Simulation summary

formula & symmetry & system & functional & remark & highest phonon wavenumber at q = 0 (without LO–TO splitting) [cm^-1] & lab value \\
\hline
ordered MoSe₁.₅Te₀.₅ & P3m1 & -0.5% uniaxial strain along [11-20] & PBE+D3(BJ) & without LO-TO splitting & 343 & - \\
GaY3N4 & P-43m & - & revPBE & without LO-TO splitting & 555 & - \\
alpha-MnS & Fm-3m & on the lattice of MnSe & DFT (LDA) & without LO-TO splitting & 196 & unstrained MnS (rock salt, Fm-3m): highest zone-centre phonon = 185 cm⁻¹ (infrared reflectance) \\
SnSi2 & Imm2 & on the lattice of GeSi2 & PET-MAD-S 1.6 (machine-learned potential) & without LO-TO splitting & 575 & - \\
Co2Ni2SiGe & P-6m2 & - & PET-OMat-S (machine-learned potential) & without LO-TO splitting & 372 & - \\
Cd1 O3 Ta1 & Pm-3m & - & DFT-PBE & without LO-TO splitting & 517 & - \\
PtNi3Al4 & Pm & - & SevenNet-l3i5 (machine-learned potential) & without LO-TO splitting & 364 & - \\
L12 AuAg₃ & - & - & PW91 & without LO-TO splitting & 173 & - \\
rock-salt RbCl & Fm-3m & - & PBE+D3(BJ) & without LO-TO splitting & 116 & RbCl (Fm-3m): highest zone-centre phonon = 118 cm⁻¹ (film, far-infrared transmission) \\
O2 Pb1 Sn1 & P4mm & +2% uniaxial strain along [001], other dimensions held & PBE+D3(BJ) & without LO-TO splitting & 427 & - \\
C1 N4 Ta2 W3 & P-6m2 & - & DFT-PBEsol & without LO-TO splitting & 711 & - \\
ordered W₀.₅Mo₀.₅S₂ & - & nanosheet, +2% biaxial strain in its plane & Stillinger-Weber (force field) & without LO-TO splitting & 498 & - \\
B1 N1 & P-6m2 & - & rev-vdW-DF2 & without LO-TO splitting & 1348 & B1 N1 (hexagonal, AA' stacking, P63/mmc): highest zone-centre phonon = 1366 cm⁻¹ (Raman spectroscopy) \\
C1 Nb1 & Fm-3m & on the lattice of HfC & DFT (LDA) & without LO-TO splitting & 433 & unstrained C1 Nb1 (Fm-3m): zone-centre TO phonon = 17 THz, or 567 cm⁻¹ (zone-centre optical mode, TO and LO not distinguished) \\
O2 Ti1 & Fm-3m & on the lattice of ZrO2 & DFT-PBE & without LO-TO splitting & 427 & unstrained O2 Ti1 (rutile, P42/mnm): highest zone-centre phonon = 24.78 THz (B2g mode, Raman scattering) \\
YLiOS & P3m1 & - & MACE-MPA-0 (machine-learned potential) & without LO-TO splitting & 470 & - \\